| compound | space group | case | functional | result | expt. |
|---|---|---|---|---|---|
| PdNiSi2 | Pmc21, no. 26 | - | PBEsol | D_calc 6.98 g/cm3; energy relative to the most stable decomposition products 5 meV per atom; density of states at the Fermi level 0.26 per eV per atom | - |
| Ta3C(001) surface | C2/m, no. 12 | slab: large | RPBE | DFT-RPBE adsorption energy E_ads of N -3.12 eV | - |
| Co3Ca2O8 | R-3m, no. 166 | - | r2SCAN | formation energy from the elements -1.82 eV/atom | - |
| ZrSc5N4 | C2/m, no. 12 | - | r2SCAN | modulus of elasticity in shear 108 GPa; elastic modulus 262 GPa | - |
| Sc3O4Br | Cmcm, no. 63 | - | HSE06 | theoretical bandgap 5.61 eV | - |
| Al3ZnHf2(10-11) surface | R-3m, no. 166 | - | r2SCAN | surface energy 1.79 J/m^2 | - |
| Al3Nb4C6 | P63/mmc, no. 194 | - | r2SCAN | modulus of elasticity in shear 169 GPa; elastic modulus 412 GPa | - |
| chalcopyrite magnesium silicon arsenide | - | gap: HSE06, wavelength: 589, thickness: 500 | r²SCAN with independent particles and HSE06's gap | variation of the optical absorption onset with polarisation 0.23 eV; absorption coefficient at 589 nm 0.01 per μm; maximum theoretical power conversion efficiency (PCE) of a solar absorber layer 500 nm thick 7.5 %; electronic contribution to the relative permittivity at the independent-particle level 8.60 | - |
| akermanite dicalcium magnesium disilicate | - | - | DD-r²SCANH | theoretical bandgap 8.37 eV | optical gap = 7.0 eV (roughly, between 10 K and room temperature, from the excitation spectra of Eu²⁺) |
| CdAsO2Cl | P21/m, no. 11 | - | r²SCAN+rVV10 | formation energy from the elements -1.36 eV/atom | - |
| GaCo2Hf2 | P4/mbm, no. 127 | - | r2SCAN | max. atomic moment 1.23 μB; saturation magnetisation μ_0M_s 0.00 T; magnitude of the spin polarisation P at the Fermi energy 0.00 %; energy advantage of parallel spin alignment over the best alternative arrangement -20 meV per magnetic atom | - |
| Hf2RbBr9 | P2/c, no. 13 | - | G₀W₀@r²SCAN | minimum direct band gap E_g (G0W0 on r2SCAN) 5.46 eV; r2SCAN-based G0W0 direct–fundamental gap difference 0.10 eV | - |